Calculated properties

[LDA] Pb5S4Se in I4/mmm, (100) surface, 8.3 Å film: electron affinity (EA) = 3.73 eV
[PET-OMAD-S (machine-learned potential)] tetragonal Ir₂Pd in I4/mmm, no. 139, (100)-oriented surface, 4.1 Å slab: surface energy γ = 2.74 J/m^2
[PBE] monoclinic SiCO₄ in Cc, no. 9: avg. distance from Si to its 4 NNs = 1.645 angstrom
[PBEsol] rutile GeO₂, (001)-oriented surface, 8.7 Å slab: calculated energy gap = 0.66 eV; vs lab value: bulk GeO2 (rutile, P42/mnm): band gap = 4.6 eV (single crystal, spectroscopic ellipsometry)
[PBE] TaMoC2 in P-6m2: bulk elastic modulus = 318 GPa
[PBE] monoclinic Sn₄PbGeTe₆ in C2/m, no. 12 (remark: doubtful: it includes the strain energy of another functional's geometry): E_form = -0.26 eV per atom
[PBEsol] tetragonal FeCoNi in I4mm, no. 107: E_form = 0.01 eV per atom
[PBE] MoAs, slab cut parallel to the (001) plane, ca. 10 Å thick, outermost molybdenum exchanged for tantalum: density of states within about 0.2 eV of the Fermi energy = 0.791 states/eV per atom
[PBE] ordered Mo₀.₇₅W₀.₂₅S₂, 2D sheet (remark: doubtful: the cell and its end members may not have kept one structure): alloy formation energy referenced to the corresponding WS₂ and MoS₂ sheets = -1.793 meV atom⁻¹
[HSE06@PBE] trigonal CdZn₅S₆ in P3m1, no. 156, neutral missing sulfur atom (VS) (site 4 of 6), calculated in a cell of 36 atoms: calculated widest gap in the density of states around EF = 2.172 eV, calculated ε(lowest unoccupied) − ε(highest occupied) = 2.172 eV
[LDA] trigonal ordered In₀.₅Ga₀.₅As in P3m1, no. 156, (11-20)-oriented surface, 6.2 Å slab: electron affinity (EA) = 4.63 eV
[PBE] cubic PrYAl₄ in F-43m, no. 216, germanium substitutional on aluminum (GeAl), x_Ge = 25%: cell parameter a = 7.919 angstrom, average distance from the dopant site to its 6 nearest neighbors = 2.817 angstrom, atomic volume change ΔΩ/Ω0 = -1.057 %
[PBE] orthorhombic CdMnTe₂ in Cmmm, no. 65: maximum site-projected spin moment = 4.279 μB
[r2SCAN] 2H-MoTe₂ in P6₃/mmc, no. 194, 2D sheet, 1L: electron affinity (EA) = 3.88 eV; vs lab value: MoTe2 (P63/mmc): electron affinity = 4.14 eV (film, 5.6 nm, UPS valence edge combined with the Tauc gap)
[AM05] tetragonal WNbO₄ in P-42₁m, no. 113: volume per atom = 11.5 A^3/atom
[optB88-vdW] monoclinic GeCSi₆ in Pm, no. 6: density of states within about 0.4 eV of the Fermi energy = 0.064 states/eV per atom, excess enthalpy over a mechanical mixture of P2/m GeSi₃ and P2/m CSi₃ = 14.77 meV atom⁻¹